Simulation summary

SnGeSi$_{14}$ [No. 111]; DFT (PBEsol); length of lattice vector a: 5.526 Å; c-axis length: 11.01 Å
WMo2S3Se3 [Cm], P substituting for S (site 2 of 3), 11.1% P; PBE+D3(BJ); length of lattice vector a: 12.34 Å; lattice constant b: 3.232 Å; c-axis length: 9.653 Å; mean distance between the dopant and its 3 nearest neighbours: 2.432 Å; change in average atomic volume: -1.111 %
NiAuSn$_6$Bi$_2$ [No. 5], substitutional indium on the tin site (InSn) (site 1 of 3), doped with 5.56% indium; DFT (PBEsol); length of lattice vector a: 6.501 Å; lattice constant b: 11.75 Å; c-axis length: 6.437 Å; mean distance between the dopant and its 7 nearest neighbours: 3.038 Å; change in average atomic volume: -0.192 %
Zn$_2$Sn$_2$Se$_3$Te$_3$ [No. 8]; PBE+D3(BJ); length of lattice vector a: 14.70 Å; lattice constant b: 3.962 Å; c-axis length: 9.803 Å; crystallographic density D$_x$: 5.797 g cm⁻³; average nearest-neighbor distance ⟨d$_{NN}$⟩: 2.596 Å; β (conventional cell): 97.69 °
NbMoSe$_3$Te [No. 156], substitutional chlorine on the selenium site (ClSe) (site 1 of 3), substitution level 1/12; r²SCAN+D3(BJ); length of lattice vector a: 3.436 Å; c-axis length: 13.09 Å; mean distance between the dopant and its 3 nearest neighbours: 2.524 Å; change in average atomic volume: -0.666 %
cubic CaF$_2$, substitutional sulfur on the fluorine site (SF), substitution level 1/32; DFT (PBEsol); length of lattice vector a: 5.480 Å; mean distance between the dopant and its 4 nearest neighbours: 2.628 Å; change in average atomic volume: 3.336 %
Mo$_2$CuAl$_5$ [No. 123], substitutional vanadium on the molybdenum site (next to 8 Al and 4 Cu), doped with 12.5% vanadium; DFT (PBE); length of lattice vector a: 3.772 Å; c-axis length: 8.288 Å; mean distance between the dopant and its 12 nearest neighbours: 2.686 Å; change in average atomic volume: -0.318 %
RuNiGe$_2$ [No. 4]; DFT (PBEsol); length of lattice vector a: 4.700 Å; lattice constant b: 4.760 Å; c-axis length: 4.740 Å; crystallographic density D$_x$: 9.553 g cm⁻³; average nearest-neighbor distance ⟨d$_{NN}$⟩: 2.425 Å; β (conventional cell): 90.10 °
MgZnO$_2$ [No. 166], substitutional nitrogen on the oxygen site (NO), substitution level 1/14; DFT (PBEsol); length of lattice vector a: 3.013 Å; c-axis length: 14.61 Å; mean distance between the dopant and its 6 nearest neighbours: 2.110 Å; change in average atomic volume: 0.406 %
GeSiO$_4$ [No. 65], substitutional fluorine on the oxygen site (FO) (next to 2 Ge and 1 Si), substitution level 1/16; DFT (PBE); length of lattice vector a: 6.258 Å; lattice constant b: 6.252 Å; c-axis length: 2.827 Å; mean distance between the dopant and its 3 nearest neighbours: 2.031 Å; change in average atomic volume: 3.964 %
LiOsO$_3$ [No. 167]; DFT (PBEsol); length of lattice vector a: 5.092 Å; c-axis length: 13.00 Å; crystallographic density D$_x$: 8.368 g cm⁻³; average nearest-neighbor distance ⟨d$_{NN}$⟩: 1.910 Å; minimum distance between any two atoms: 1.903 Å; vs observed: a = 5.064, c = 13.211 Å (300 K, neutron powder diffraction)
Re$_3$Ir [No. 139]; DFT (r2SCAN); length of lattice vector a: 3.875 Å; c-axis length: 7.752 Å
Mn2IrGe [F-43m], Sn substituting for Ge, 1 in 8; DFT (PBEsol) (remark: doubtful); length of lattice vector a: 5.887 Å; mean distance between the dopant and its 8 nearest neighbours: 2.645 Å; change in average atomic volume: 1.689 %
CdHgZnS$_3$ [No. 156], substitutional silver on the cadmium site (AgCd) (site 2 of 2), doped with 25% silver; DFT (r2SCAN); length of lattice vector a: 4.030 Å; c-axis length: 19.95 Å; mean distance between the dopant and its 4 nearest neighbours: 2.460 Å; change in average atomic volume: -1.050 %
In3NPAs [P3m1]; DFT (r2SCAN); length of lattice vector a: 4.004 Å; c-axis length: 9.941 Å; crystallographic density D$_x$: 5.586 g cm⁻³; average nearest-neighbor distance ⟨d$_{NN}$⟩: 2.385 Å; minimum distance between any two atoms: 2.173 Å
zinc-blende CdSe; DFT (PBEsol); length of lattice vector a: 6.090 Å; crystallographic density D$_x$: 5.627 g cm⁻³; average nearest-neighbor distance ⟨d$_{NN}$⟩: 2.637 Å; avg. distance from Se to its 4 NNs: 2.637 Å; vs observed: a = 6.05 Å (cubic, 300 K), density = 5.57 g/cm³ (sphalerite)
Pb$_8$SSe$_3$Te$_4$ [No. 12], substitutional bismuth on the tellurium site (BiTe) (site 2 of 2), doped with 12.5% bismuth; DFT (PBEsol); length of lattice vector a: 15.29 Å; lattice constant b: 8.797 Å; c-axis length: 7.657 Å; mean distance between the dopant and its 6 nearest neighbours: 3.184 Å; change in average atomic volume: -0.343 %
Hg4ZnSe5 [R3m], Au substituting for Hg (site 4 of 4), 25% Au; DFT (PBE); length of lattice vector a: 4.303 Å; c-axis length: 52.91 Å; mean distance between the dopant and its 4 nearest neighbours: 2.599 Å; change in average atomic volume: -3.580 %
beta-BiI, substitutional lead on the bismuth site (PbBi) (5-fold site), substitution level 1/12; PBE+D3(BJ); length of lattice vector a: 14.52 Å; lattice constant b: 4.378 Å; c-axis length: 10.55 Å; mean distance between the dopant and its 5 nearest neighbours: 3.204 Å; change in average atomic volume: -0.522 %
BiSbSTe2, sheet; DFT (LDA); length of lattice vector a: 4.155 Å; average nearest-neighbor distance ⟨d$_{NN}$⟩: 2.898 Å; thickness d from the bottommost to the topmost atom: 7.139 Å; avg. distance from S to its 3 NNs: 2.728 Å
Ga3ScAl2N6 [P31m], Pb substituting for Ga, 11.1% Pb; DFT (PBE); length of lattice vector a: 5.683 Å; c-axis length: 5.226 Å; mean distance between the dopant and its 4 nearest neighbours: 2.292 Å; change in average atomic volume: 3.232 %
InGaAs$_2$ [No. 156]; DFT (r2SCAN); length of lattice vector a: 4.151 Å; c-axis length: 6.864 Å; crystallographic density D$_x$: 5.421 g cm⁻³; average nearest-neighbor distance ⟨d$_{NN}$⟩: 2.506 Å; minimum distance between any two atoms: 2.457 Å
A-type Lu$_2$O$_3$ [No. 164]; DFT (PBEsol); length of lattice vector a: 3.560 Å; c-axis length: 5.716 Å; crystallographic density D$_x$: 10.53 g cm⁻³; average nearest-neighbor distance ⟨d$_{NN}$⟩: 2.213 Å; minimum distance between any two atoms: 2.141 Å; vs observed: Lu2O3 (Ia-3): density = 9.4 g/cm³ (powder)
rutile HfO$_2$ [No. 136], substitutional nitrogen on the oxygen site (NO), doped with 6.25% nitrogen; DFT (PBEsol); length of lattice vector a: 4.846 Å; c-axis length: 3.215 Å; mean distance between the dopant and its 3 nearest neighbours: 2.133 Å; change in average atomic volume: 0.815 %